At the DFT-HSE06 level, cubic copper titanium telluride Cu₄TiTe₄ in P-43m shows a calculated band gap of 1.67 eV. According to vdW-DF3-opt2, rhombohedral terbium tin iodide Tb₂SnI₂ in R-3m has a volume of 34.2 Å³ per atom. At the r2SCAN+rVV10 level, the (105) surface of BaZnBiSb in I4/mmm shows a surface energy of 0.58 J/m². At the DFT code (r2SCAN, Freysoldt) level, C in Al17Ga29B2N48 at −1.5% strain shows a (+/−) depth of 0.0679 eV and a correlation energy U of -0.0487 eV. According to DFT-PBE, orthorhombic intermetallic Pt₅In₁₂ in Cmmm has a density of 9.91 g/cm³, an energy above competing phases of 20 meV/atom, a cohesive energy of 3.66 eV/atom and a states at Fermi level of 0.39 per eV per atom. According to VASP (PBEsol with hybrid band edges), the 4H polytype of SiC containing 10^18.8 Al dopant atoms/cm³ after growth at 1800 °C with anion share 1 has a log10 of the holes per cm³ of 16.47, a log10 of the compensating charge per cm³ of 14.86 and a supersaturation of -0.727 eV. According to our DFT code (LDA), P in Si(001) (strain −4%, Δμ_As = −0.33 eV) has a surface energy of 0.702 J/m², a clearing potential of -0.931 eV, a mean surface stress of 1.78 N/m and a distance to a phase boundary of 0.60 eV. According to DFT-r2SCAN, cubic Hg₃Te₂Cl₂ in I2₁3 has a density of 7.28 g/cm³, an energy above competing phases of -47 meV/atom and a cohesive energy of 1.75 eV/atom. As measured, it has a density of 7.12 g/cm³ (powder). At the DFT-r2SCAN level, monoclinic lithium scandium bromide in C2 shows a formation energy of -1.81 eV per atom. According to DFT-r2SCAN, tetragonal intermetallic Ir₅In₂Ga₄ in I4/mmm has a calculated band gap of 0.00 eV. According to DFT-PBE, fluorite-type PtIn₂ has a volume of 22.6 Å³ per atom. In the lab, PtIn2 (Fm-3m) shows a volume of 21.37 Å³/atom (diffraction). According to DFT-r2SCAN, ThIrGe2 in Cmcm has a magnetic moment of 0.00 μB per atom. At the optB86b-vdW level, 3R-niobium(IV) selenide shows an exfoliation energy of 28.0 meV/Å². According to DFT-r2SCAN, ReMn3Sb2 in P-4m2 has a calculated band gap of 0.00 eV. At the DFT code (PBE-D3) level, ZIF (M = Be, 2-position = F, 4,5-positions = H) shows a stiffness under even strain of 9.53 GPa, a static permittivity of 2.05 and a density of 0.961 g/cm³. At the DFT-r2SCAN level, Ruddlesden–Popper Sr3Ti2O7 in I4/mmm shows a density of 5.04 g/cm³, an energy above competing phases of -2 meV/atom and a cohesive energy of 6.28 eV/atom.